r²SCAN+rVV10 gives dicobalt silicide (space group Pnma, orthorhombic) a ratio of the second-largest to the largest principal plasma energy of 0.75, a planar-surface αs of 42 %, a daylight transmittance at a film thickness of 10 nm of 23 %, a plasmonic FOM (−Re ε/Im ε) at 633 nm of 0.07, an optical reflectance for 633 nm light of 58 % and a reflectance difference between polarizations at 633 nm of 5 points.
r²SCAN+rVV10 gives Be₄Te₃Se (space group P4̄m2, tetragonal) a theoretical VBM–CBM gap of 2.23 eV.
r2SCAN meta-GGA predicts that AlInCu₂O₄ (space group P3̄m1, trigonal) has a highest principal lattice thermal conductivity (LTC) at room temperature from an r2SCAN phonon BTE calculation of 22.98 W m⁻¹ K⁻¹.
r2SCAN meta-GGA predicts that a (100)-oriented GaSiO₃ surface (space group I4₁/a, tetragonal) has a surface energy per unit area of 0.69 J/m².
Boltzmann equation in the hybrid HSE06, with Hf's mass set to 91.2 gives monoclinic HfO2 (space group P21/c) (temperature: 300, grain: 20, mass of: Hf, mass: 91.2) an off-diagonal share of the phonon thermal conductivity at room temperature in an HSE06 BTE calculation with the mass of one atomic species changed of 3.59 %, a proportion of heat-carrying phonon scattering due to 4-phonon interactions at room temperature (Peierls-Boltzmann equation, HSE06 hybrid functional, one element assigned a different mass) of 3.4 %, a median mean free path for heat conduction at room temperature from the phonon Boltzmann equation with HSE06 and a modified mass for one element of 30.6 nm, a HSE06 phonon BTE thermal conductivity in the a direction at room temperature with a modified mass for one atomic species of 12.47 W m⁻¹ K⁻¹, a lattice thermal conductivity along the b axis at room temperature from the Boltzmann transport equation in HSE06 with the atomic mass of one element changed of 13.07 W m⁻¹ K⁻¹ and a lattice thermal conductivity along the c axis at room temperature (BTE, HSE06) with the atomic mass of one element altered of 10.92 W m⁻¹ K⁻¹.
HSE06 hybrid DFT gives Sn₃Ti₂O₁₀ (space group Cmm2, orthorhombic) a theoretical minimum direct band gap of 3.61 eV.
HSE06 hybrid DFT predicts that BaPo (space group Fm-3m) has a theoretical VBM–CBM gap of 2.11 eV.
r²SCAN, for the best-conducting or the mean polarisation predicts that Co2Si3 (space group P-4c2) (remark: above a zero of ε1 at 1.24 eV that is too damped to count) has an Epl of the lowest plasmon mode (best-conducting or average polarization) of 21.03 eV.
HSE06 hybrid DFT gives CdSb₂O₆ (space group P3̄1m, trigonal) a theoretical minimum direct band gap of 3.97 eV, a theoretical Eg (with SOC) of 3.62 eV, a crystal density of 6.47 g cm⁻³ and an energy relative to competing phases of -66 meV per atom. When it is measured, the band gap is 3.48 eV (powder, diffuse reflectance).
HSE06 hybrid DFT gives PbZn₂SiP₄ (space group I4̄, tetragonal) a theoretical minimum direct band gap of 1.50 eV and a theoretical Eg (with SOC) of 0.97 eV.
r2SCAN meta-GGA predicts that ilmenite-type nickel(II) titanate has a bulk modulus of 202 GPa.
r²SCAN+U with independent particles and r²SCAN+U's gap, where absorption reaches 1 per μm gives Cu2CoSiO5 (space group C2/m) an absorption onset (α = 1 μm⁻¹) of 2.07 eV.
strained cells' stresses (r²SCAN+rVV10) predicts that wurtzite-stannite MgCu₂SiS₄ has an input longitudinal modulus for the AMSET calculation of 126 GPa.
r2SCAN meta-GGA predicts that NdPrSb (space group I4/mmm, tetragonal) has a ratio of the second-largest to the largest principal plasma energy of 1, a planar-surface αs of 52 %, a daylight transmittance at a film thickness of 10 nm of 33 %, a plasmonic FOM (−Re ε/Im ε) at 633 nm of 0.00, an optical reflectance for 633 nm light of 41 % and a reflectance difference between polarizations at 633 nm of 5 points.
strained cells' levels (r²SCAN, without spin-orbit coupling) gives Cd₅OS₄ (space group I4̄m2, tetragonal) an electron deformation potential of 3.4 eV.
r2SCAN meta-GGA predicts that MoGeSi (space group I4mm, tetragonal) has a total magnetic moment per atom of 0.00 μB/atom.